Simulation summary

Compound  Space group  System  Method  Remark  Result  experimental value
ordered Ga₀.₂₅Al₀.₇₅Sb  I-42m  -  PBE+D3  -  mean atomic volume 29.9 Å^3/atom  -
YGa₂  P6/mmm  -  PBEsol  -  density of states within about 0.2 eV of the Fermi energy 0.412 states/eV per atom; mean Fermi velocity ⟨vF⟩ 6.387 10⁵ m/s; G_VRH 59.14 GPa; Hill-averaged Young's modulus 142.9 GPa; elastic constant C11 191.2 GPa; elastic constant C12 55.36 GPa  -
BN (boron nitride)  Fmm2  (010) in-plane biaxial strain of +3%, no out-of-plane cell relaxation  LDA  -  strain energy per atom 50.72 meV per atom; mean biaxial stress (tension positive) 29.52 GPa  -
Zr  Fm-3m  -  optB88-vdW  -  bulk modulus K 93 GPa  Zr (P63/mmc): bulk modulus = 94.5 GPa (adiabatic, ultrasonics)
BeTe  F-43m  at 4 GPa  PBEsol  without LO-TO splitting  top zone-centre optical mode 510 1/cm  BeTe (F-43m): highest zone-centre phonon = 461 cm⁻¹ (film, Raman scattering)
ordered Mg₀.₅Zn₀.₅S₀.₅Se₀.₅  P3m1  at 6 GPa  PBEsol  -  mh* (harmonic average over directions) 0.521 m_0  -
MgAg  R-3m  -  PBEsol  -  a 4.638 Å; c-axis length 5.688 Å; theoretical density 6.215 g/cm3; mean nearest-neighbour (NN) spacing 2.840 Å; average distance from Mg to its 8 nearest neighbors 2.841 Å  MgAg (beta', Pm-3m): density = 6.111 g/cm³ (single crystal, 77 K)
ScAuGe  P6₃mc  at 5 GPa  PBEsol  doubtful  electrical resistivity at 300 K 49.9 micro-ohm cm  ScAuGe (P63mc) at ambient pressure: resistivity = 60 μΩ cm (polycrystal, 300 K)
KTlO2  R-3m  -  LDA  -  mean atomic volume 14.9 Å^3/atom  -
MgB2SnO6  R-3  -  PBE  -  calculated band gap 3.69 eV  -
B2 WMo  Pm-3m  -  PBEsol  -  electrical resistivity at 300 K 5.8 micro-ohm cm  -
SrClF (strontium fluoride chloride)  F-43m  -  PBEsol  -  mean atomic volume 22.4 Å^3/atom  SrClF (P4/nmm): volume = 19.74 Å³/atom (diffraction)